Q: What does HSE06 give for MgGa2Te4 (C2, #5)?
A: The theoretical electronic band gap is 2.26 eV.

Q: What does r2SCAN give for Ag3Cu4(11-20) (R-3m, #166) (5.5 Å film)?
A: The surface energy σ is 1.24 J/m^2.

Task: estimate the r2SCAN+SOC result for a Na-on-Nb substitution (Na(Nb)) in cubic NbC (1 in 16).
Answer: density of states N(E) averaged over approximately EF ± 0.4 eV 0.346 states/eV per atom

Task: estimate the HSE06 result for Te substituting for Se (site 1 of 2) in a sheet of Ge4SSe3 (16.7% Te).
Answer: electron affinity χ 3.11 eV

Q: What does HISS give for V5Pd (C2/m, #12)?
A: The density of states N(E) averaged over approximately EF ± 0.2 eV is 0.549 states/eV per atom.

Task: estimate the optB86b-vdW result for a W-on-Nb substitution (W(Nb)) in Nb2Ru6B (Fm-3m, #225) (1 in 8) (remark: doubtful: it includes the strain energy of another functional's geometry).
Answer: substitution energy 0.70 eV

Q: What does r2SCAN give for CuHg2InSe4(010) (Cm, #8) (4.2 Å film)?
A: The surface energy σ is 0.22 J/m^2.

Task: estimate the PBEsol result for UIrSi3(100) (I4mm, #107) (8.2 Å film).
Answer: net magnetic moment μ 0.44 Bohr magnetons per atom

Q: What does PBEsol+DMFT give for Ta7Nb7V7C12P2 (R3, #146) (far pair)?
A: The largest lasting magnetic moment of any d shell in the paramagnetic regime is 0.201 μ_B and the largest instantaneous d-shell magnetic moment is 1.778 μ_B.

Task: estimate the HSE06 result for Ta2AlC MAX phase(10-10) (13.3 Å film).
Answer: WF 4.22 eV

Q: What does PET-MAD-S 1.6 (machine-learned potential) give for Li2AgAsS4 (I-42m, #121)?
A: The heat of formation is -0.71 eV per atom.

Q: What does PBEsol give for NbPtSi(001) (Pnma, #62) (11.0 Å film)?
A: The WF is 4.51 eV.

Q: What does HSE12s give for BeHgS2(100) (Pna21, #33) (16.0 Å film)?
A: The theoretical electronic band gap is 2.76 eV.

Task: estimate the PBEsol result for the (110) surface of Fe5Ga (C2/m) (10.4 Å film).
Answer: net magnetic moment μ 1.94 Bohr magnetons per atom

Task: estimate the PBEsol result for a Zn-on-Ga substitution (Zn(Ga)) in Zr2GaSb3 (P-4m2, #115) (1 in 4).
Answer: density of states N(E) averaged over approximately EF ± 0.4 eV 0.427 states/eV per atom

Task: estimate the HSE06 result for HfTaGaC (P-3m1).
Answer: density of states N(E) averaged over approximately EF ± 0.4 eV 0.252 states/eV per atom

Task: estimate the HSE06 result for Sb substituting for Se in Pb8SSe3Te4 (R-3m) (1 in 6).
Answer: theoretical max. energy gap near EF 0.627 eV and theoretical E_LUMO − E_HOMO 0.000 eV

Task: estimate the r2SCAN+D3(BJ) result for CdAs2(001) (P41212, #92) (5.1 Å film).
Answer: ionization energy 4.80 eV

Q: What does PBEsol give for a Cl-on-Se substitution (Cl(Se)) in MgPb2S2Se (P3m1, #156) (1 in 4) (remark: doubtful)?
A: The total magnetic moment per cell is 0.169 μ_B and the maximum spin magnetic moment on a single atom is 0.008 μ_B.

Q: What does MS-PBEl give for Zr2Ag2In3Sn (Fmmm, #69) (remark: doubtful: it includes the strain energy of another functional's geometry)?
A: The energy of mixing ΔE_mix (reference states: ZrAgIn2 and ZrAgSn2, both in space group P4/mmm) is -16.05 meV per atom.

Task: estimate the r2SCAN+D3(BJ) result for a Sb-on-S substitution (Sb(S)) in IrSF (R3m, #160) (1 in 16).
Answer: cell length a 3.365 Å, lattice parameter c 14.65 Å, mean dopant-site bond length (CN = 3) 2.528 Å and per-atom volume change ΔV/V0 1.011 %

Task: estimate the HLE16 result for a H-on-O substitution (H(O)) (site 2 of 4) in YTiSi2O7 (C2, #5) (4.76% H) (remark: doubtful).
Answer: theoretical max. energy gap near EF 2.737 eV and theoretical E_LUMO − E_HOMO 0.000 eV

Task: estimate the HSE06 result for BeZn3SeS3 (R3m, #160).
Answer: GH 38.90 GPa, Hill-averaged Young's modulus 99.77 GPa, energy of mixing ΔE_mix (reference states: BeZn3Se4 and BeZn3S4, both in space group P-43m) 8.489 meV per atom, Poisson's ratio (Voigt–Reuss–Hill average) 0.282, longitudinal acoustic velocity (polycrystalline average) 5.579 km/s and transverse acoustic velocity vT in polycrystalline form 3.073 km/s

Task: estimate the r2SCAN result for a neutral Se vacancy (V(Se)) (6-fold site) in a sheet of Mg2Al2S2Se3 (36-atom cell).
Answer: ionization energy 3.12 eV

Q: What does r2SCAN+rVV10 give for MnWO4 (Cmcm) (remark: not the ground state)?
A: The maximum spin magnetic moment on a single atom is 4.308 μ_B.
Experimentally, MnWO4 (P2/c) has an ordered moment of 4.6 μB (for Mn, at a low temperature, by neutron powder diffraction, on a polycrystal).

Q: What does MS-B86bl give for BaPdSi (P213, #198)?
A: The theoretical electronic band gap is 0.00 eV.

Q: What does HSE06 give for ordered AlAs0.375P0.125Sb0.5 (R-3m, #166) (remark: doubtful: it includes the strain energy of another functional's geometry)?
A: The energy of mixing ΔE_mix (reference states: Al2AsSb and Al2PSb, both in space group R-3m) is 2.603 meV per atom.

Task: estimate the optB88-vdW result for Th4PNAs2O2 (Pm, #6).
Answer: theoretical electronic band gap 0.67 eV

Q: What does HSE06 give for Au4Cu3(100) (I4/mmm, #139) (4.4 Å film) (remark: doubtful: it includes the strain energy of another functional's geometry)?
A: The surface energy σ is 1.15 J/m^2.

Task: estimate the r2SCAN result for the (101) surface of LaCoSb2 (P4/nmm) (4.0 Å film).
Answer: WF 4.19 eV

Task: estimate the LDA result for Zr4AlC2Sb(11-20) (P-6m2, #187) (5.0 Å film).
Answer: WF 3.95 eV

Task: estimate the HSE06 result for a neutral Y vacancy (12-fold site) in Y5Zn2Bi (I4/mcm) (32-atom cell, from the pure elements) (remark: doubtful: it includes the strain energy of another functional's geometry).
Answer: formation energy 2.08 eV